DFT results

Formula; Space group; System; Method; Remark; Result; observed
TiO2(B); C2/m; +0.5% uniaxial strain along [001]; LDA; -; "energy relative to the unstrained cell 0.194 meV/atom; uniaxial stress, positive in tension 1.091 GPa"; -
Co6ZnGaPb4; P6/mmm; -; PET-OMat-S (machine-learned potential); without LO-TO splitting; highest zone-center phonon 234 cm-1; -
MgSe; Pmmn; -; r2SCAN; -; volume 28 Å³/atom; -
In4P2AsSb; P3m1; -; PBEsol; doubtful; lattice thermal conductivity along the c axis at 300 K 8.571 W/(m K); -
CaSnSe2; P4/mmm; -; PBE0-1/3; doubtful: it includes the strain energy of another functional's geometry; energy of mixing from SnSe and CaSe in the Fm-3m structure 85.76 meV/atom; -
Sn3Ge2Si3; Cm; -; HSE06; -; volume 26 Å³/atom; -
Sn2AuPd2; P-3m1; -; BEEF-vdW; -; density of states within about 0.2 eV of the Fermi level 0.303 states/eV per atom; -
Mg3Hg2ZnS6; P3m1; -; PET-MAD-S 1.6 (machine-learned potential); -; "lowest optical phonon at the zone centre (negative if imaginary) 21.30 cm⁻¹; mean lattice thermal conductivity at 300 K 2.772 W/(m K); lattice thermal conductivity across the c axis at 300 K 3.829 W/(m K); lattice thermal conductivity along the c axis at 300 K 0.659 W/(m K); mean lattice thermal conductivity at 300 K with a single isotope of each element 2.863 W/(m K)"; -
Zr3Ti6CN2; C2/m; +2.4% biaxial strain in the (001) plane; r2SCAN; without LO-TO splitting; highest zone-center phonon 630 cm-1; -
Sn2FeLiO6; R3; -; r2SCAN; not the ground state; volume 11 Å³/atom; -
TiPdAuIn; F-43m; -; HISS+SOC; -; "density of states within about 0.2 eV of the Fermi level 0.417 states/eV per atom; mean Fermi velocity 5.775 10⁵ m/s"; -
Al3In2As2Sb3; Imm2; -; PBEsol; -; "longitudinal speed of sound in a polycrystal 4.370 km/s; transverse speed of sound in a polycrystal 2.408 km/s; elastic Debye temperature 261.3 K"; -
Hg2KBSe2S2; Pmn2_1; on the lattice of AgHg2BSe2S2; HSE06; -; calculated smallest direct gap 1.561 eV; -
Ti2HfSiC4; P3m1; +0.8% biaxial strain in the (0001) plane; r2SCAN+D3(BJ)-ATM; -; lowest optical phonon at the zone centre (negative if imaginary) 80.67 cm⁻¹; -
ZnHg2Cd2S5; I-4m2; -; SCAN+rVV10; -; calculated band gap 0.7 eV; -
AlGa2LuO6; R-3; -; MACE-MPA-0 (machine-learned potential); -; lowest optical phonon at the zone centre (negative if imaginary) 92.43 cm⁻¹; -
LaLiSe2; P-3m1; -; PET-OMAD-S (machine-learned potential); -; "elastic constant C44 5.53 GPa; Poisson's ratio (Hill average) 0.346; longitudinal speed of sound in a polycrystal 2.949 km/s; transverse speed of sound in a polycrystal 1.430 km/s; elastic Debye temperature 162.6 K"; -
Sn3PbTeSe3; Amm2; -; MACE-MPA-0 (machine-learned potential); -; formation energy -0.4 eV/atom; -
Rb2AuAgSe2; C2/m; -; mTASK; -; calculated smallest direct gap 3.034 eV; -
Lu4Ba3O9; R3; +1.2% biaxial strain in the (10-10) plane; r2SCAN; -; "lowest optical phonon at the zone centre (negative if imaginary) 28.84 cm⁻¹; mean electronic relative permittivity 3.992; long-wavelength refractive index (mean over directions) 1.998"; -
Sc4AsSe3; Cmmm; +3% biaxial strain in the (001) plane; r2SCAN; without LO-TO splitting; highest zone-center phonon 255 cm-1; -
Al2Ga2In3P7; R3m; -; PBEsol; -; bulk modulus 76 GPa; -
OsRe; Pmma; -; PBEsol; -; bulk modulus 426 GPa; -
LaGdO2; C2/m; -; optPBE-vdW; -; magnetic moment 1.7 μB/atom; -
HfTl2Br2I4; C2/m; -; evGW0@PBEsol; -; calculated band gap 3.7 eV; -
SrO; F-43m; on the lattice of BaO; PBEsol; -; "mean electronic relative permittivity 3.378; long-wavelength refractive index (mean over directions) 1.838; birefringence (extraordinary less ordinary index) 0.000"; unstrained SrO (Fm-3m): electronic permittivity = 3.46, refractive index = 1.87 (at 589.3 nm, 293 K)
In4BAs5; R3m; -; AM05; -; density of states within about 0.2 eV of the Fermi level 0.050 states/eV per atom; -
Ga2In3As5; I-4m2; -; PBEsol; -; formation energy -0.2 eV/atom; -
CsRb2I3; P-3m1; -; PBEsol; without LO-TO splitting; highest zone-center phonon 88 cm-1; -
NbIrGe; P-6m2; -; r2SCAN; -; "density of states within about 0.2 eV of the Fermi level 0.268 states/eV per atom; mean Fermi velocity 4.599 10⁵ m/s; Drude plasma energy (mean over directions) 3.571 eV; Drude plasma energy (in the basal plane) 3.809 eV; Drude plasma energy (along c) 3.039 eV; resistivity times mean free path, ρλ (mean over directions) 23.27 10⁻¹⁶ Ω m²"; -
SnBa4SiO8; Pm; -; PBEsol; without LO-TO splitting; highest zone-center phonon 857 cm-1; -
TiAgCuFr2S4; C222; +2% uniaxial strain along [010], other dimensions held; r2SCAN; -; "mean distance to the nearest neighbour 2.630 Å; shortest distance from S to its first shell of neighbours 2.289 Å; longest distance from S to its first shell of neighbours 2.594 Å"; -